DFT results

Within HSE06, orthorhombic ordered LaIn0.5Ga1.5Al2 in Amm2 is found to have a volume of 21 Å³/atom.
monoclinic methane (CH4) in C2/c (pressurized to 4 GPa) was studied in rVV10, where its volume equals 6 Å³/atom.
Within PBEsol, SmLa2O4Br in P4/mmm is found to have a volume of 19 Å³/atom.
Within PET-OMAD-S (machine-learned potential), rhombohedral Ge1 Li1 P1 in R3m is found to have a volume of 23 Å³/atom.
rhombohedral B2 Li2 O6 Zr1 in R-3m was studied in r2SCAN, where its volume equals 11 Å³/atom.
wurtzite BeTe in P63mc (at 1 GPa) was studied in PBEsol, where its volume equals 22 Å³/atom.
As measured, ZnO (P63mc) has a volume of 11.90 Å³/atom (293 K, diffraction). Within r2SCAN+rVV10, B1 zinc oxide is found to have a volume of 10 Å³/atom.
Within revTPSS, hexagonal B4 Ca1 Sc1 in P6/mmm is found to have a volume of 11 Å³/atom.